compound	space group	case	expt.	method	remark	result
Na2LiSbO4	P-6m2, no. 187	-	-	SevenNet-0 (machine-learned potential)	-	volume 13.5 Å^3/atom
K2NaCl3	P-3m1, no. 164	+1.2% isotropic strain within the (0001) plane	-	PBE	-	volume 29.3 Å^3/atom
tellurium-I	-	-2% uniaxial deformation along [1-100]	unstrained Te (P3121): volume 33.99 Å³/atom (diffraction)	LDA	-	volume 31.1 Å^3/atom
magnesium silicon nitride	R-3m, no. 166	-	-	r²SCAN+D3(BJ)	doubtful: it includes the strain energy of another functional's geometry	relative energy vs. the Pna21 polymorph 256.9 meV atom⁻¹
ordered In0.8Ga0.2P0.2As0.8	I4mm, no. 107	-	-	LDA	-	formation enthalpy -0.05 eV per atom
rhenium hexachloride	R-3, no. 148	P = 2 GPa	-	r2SCAN	-	net spin moment 0.14 μB/atom
A15 Nb3Al	Pm-3n	-	-	r2SCAN	-	volume 17.4 Å^3/atom
Zr2N2O	P21/m	started as P21/m	-	SevenNet-l3i5 (machine-learned potential)	-	formation enthalpy -1.99 eV per atom
Mn2GaSn2	Cmce	-	-	PBE	-	lattice parameter a 5.632 angstrom; lattice parameter b 18.53 angstrom; lattice constant c 6.662 angstrom
ZrTa5C6	P-3m1, no. 164	-	-	PBEsol	doubtful: it includes the strain energy of another functional's geometry	formation enthalpy -0.73 eV per atom
thortveitite-type scandium disilicate	-	-	-	PBEsol	-	calculated electronic band gap 4.43 eV
TaNbSe5	P1	-	-	MACE-MPA-0+D3(BJ) (machine-learned potential)	-	lowest optical phonon frequency at Γ (imaginary shown as negative) 25.94 cm⁻¹
Sr2NiCoO6	P4/mmm, no. 123	-	-	PBE	-	electronic DOS in a window of about ±0.2 eV centered on the Fermi energy 0.845 states/eV per atom; spin polarization near the Fermi level -77.55 %; highest spin magnetic moment among all atomic sites 1.978 μB
ordered CsCl0.5Br0.5	P4/mmm, no. 123	+3.6% isotropic strain within the (001) plane	-	PBEsol	-	(001) out-of-plane strain -1.484 %
Hg2Mg4Se3Te3	P3m1, no. 156	-	-	HSE06	-	calculated smallest valence-to-conduction band gap at the same k-point 0.305 eV
niobium tetrabromide	C2/m, no. 12	+1.5% isotropic strain within the (100) plane	-	LDA	-	energy relative to the unstrained structure 1.998 meV atom⁻¹; average in-plane stress (σxx + σyy)/2 (tensile > 0) 0.798 GPa